DFT results

Formula & Space group & Case & Functional & Remark & Result & measured \\
\hline
MnFeSn$_4$ & I422 & - & MACE-MPA-0 (machine-learned potential) & - & average volume per atom 19.7 Å³ per atom & - \\
Au2SbCl & R3m & - & PBEsol+D4 & - & average volume per atom 24.2 Å³ per atom & - \\
Zn$_3$Sn$_2$Te$_5$ & C2/m & - & DFT-PBEsol & - & crystallographic density D$_x$ 6.893 g/cm3; mean nearest-neighbour (NN) spacing 2.854 angstrom; length of lattice vector a 13.10 angstrom; cell parameter along the b axis 5.976 angstrom; c-axis length 9.272 angstrom; β angle of the conventional unit cell 134.7 deg & - \\
WMoSe$_4$ & P$\bar{6}$m2 & - & optB88-vdW & - & B$_0$ 48 GPa & - \\
NiPdSi2 & Pmn21 & - & MACE-MPA-0 (machine-learned potential) & - & Hill-averaged shear modulus G$_H$ 66.63 GPa; Hill Young's modulus E$_H$ 175.4 GPa & - \\
LiAgF$_2$ & Pmn2$_1$ & - & DFT-r2SCAN & doubtful: it includes the strain energy of another functional's geometry & formation energy per atom -2.10 eV/atom & - \\
MgSnO2 & P4mm & at 6 GPa & PBE+D3(BJ) & doubtful & m$_e$* 0.57 m_0 & - \\
CaZn2Sb2 & P-3m1 & +1.5% biaxial strain in the (0001) plane & DFT (LDA) & - & DOS within ~0.2 eV of E$_F$ 0.074 states/eV per atom; E$_{strain}$ 3.620 meV/atom; half-trace of the in-plane stress tensor (compression negative) 1.690 GPa & - \\
zinc dichloride & R$\bar{3}$m & - & PET-OMat-S+D3(BJ) (machine-learned potential) & - & average volume per atom 21.3 Å³ per atom & ZnCl2 (P21/c): volume 25.33 Å³/atom (diffraction) \\
Os$_2$BSb & P2$_1$ & at the lattice parameters of Fe$_2$BSb & RPBE & - & DOS within ~0.2 eV of E$_F$ 0.655 states/eV per atom & - \\
Ge$_2$CO$_6$ & C2 & +0.8% isotropic strain within the (001) plane & DFT-PBEsol & - & E$_{strain}$ 0.420 meV/atom; half-trace of the in-plane stress tensor (compression negative) 0.912 GPa & - \\
KFeTi$_2$O$_6$ & P4/mmm & - & optB88-vdW & doubtful: it includes the strain energy of another functional's geometry & formation energy per atom -2.38 eV/atom & - \\
Sc$_2$In$_2$AlN$_5$ & Cm & - & DFT-PBE & - & m$_e$* 0.57 m_0 & - \\
Ga$_6$AlN$_3$As$_4$ & R3m & +1% isotropic strain within the (0001) plane & DFT-PBEsol & - & E$_{strain}$ 1.858 meV/atom; half-trace of the in-plane stress tensor (compression negative) 1.707 GPa & - \\
SnFeGe & Ima2 & AFM, alternating (001) planes & DFT-r2SCAN & - & theoretical band gap 0.00 eV & - \\
tantalum(V) oxide & Cmmm & - & r²SCAN+rVV10 & - & average volume per atom 13.8 Å³ per atom & Ta2O5 (Pmmm): volume 12.73 Å³/atom (diffraction) \\
TiAl & P4/nmm & - & DFT (LDA) & - & DOS within ~0.2 eV of E$_F$ 0.963 states/eV per atom; ⟨v$_F$⟩ 2.482 10⁵ m/s & - \\
NiPd$_3$Ge$_4$ & Pm & - & MACE-MPA-0 (machine-learned potential) & - & B$_0$ 115 GPa & - \\
SnNbMoSe6 & P3m1 & - & rev-vdW-DF2 & - & DOS within ~0.2 eV of E$_F$ 0.426 states/eV per atom & - \\
SiGe & I$\bar{4}$m2 & -0.8% isotropic strain within the (001) plane & PET-OMAD-S (machine-learned potential) & - & average volume per atom 21.1 Å³ per atom & - \\
Ce$_2$ZrO$_6$ & P$\bar{3}$m1 & -0.8% isotropic strain within the (0001) plane & DFT-PBE & - & lowest q = 0 optical phonon frequency ν$_{opt}$ (minus sign if imaginary) 62.08 cm-1; average electronic part of the relative permittivity 7.334; directionally averaged long-wavelength refractive index 2.708 & - \\
Co2AgCu & R3m & +2% biaxial strain in the (0001) plane & DFT-PBEsol & - & average volume per atom 12.6 Å³ per atom & - \\
hexagonal close-packed magnesium metal & - & +1.5% [11$\bar{2}$0] uniaxial strain & PBE+D2 & - & average volume per atom 20.8 Å³ per atom & unstrained Mg (P63/mmc): volume 23.79 Å³/atom (diffraction) \\
Ni3Al4 & C2/m & - & DFT-PBE & - & DOS within ~0.2 eV of E$_F$ 0.513 states/eV per atom & - \\
SrAl$_2$SnO$_6$ & P4/mmm & - & DFT-r2SCAN & - & theoretical band gap 0.00 eV & - \\
Hf$_2$Fe$_4$SnC & P4/mmm & - & RPBE & - & theoretical band gap 0.00 eV & - \\
CdHgTe2 & P3m1 & at 1 GPa & DFT-PBEsol & - & relative volume change -2.262 % & - \\
GaOCl & - & sheet & DFT-PBEsol & - & average two-dimensional elastic modulus E$_{2D}$ 99.43 N/m & - \\
cubic perovskite cesium lead trifluoride & - & - & DFT-PBE & - & average volume per atom 23.6 Å³ per atom & volume 21.77 Å³/atom (diffraction) \\
MoSSe & P$\bar{3}$m1 & - & PBE+D3(BJ) & - & average volume per atom 18.4 Å³ per atom & - \\
Ta2CrC3 & Immm & +2% biaxial strain in the (001) plane, other dimensions held & DFT-PBEsol & - & mean nearest-neighbour (NN) spacing 2.174 angstrom; shortest Ta–neighbor distance in the first coordination shell 2.185 angstrom; longest Ta–X distance (X = first-shell neighbor) 2.242 angstrom & - \\
BaYNiO$_4$ & Pnma & - & PBE+U & - & formation energy per atom -2.66 eV/atom & - \\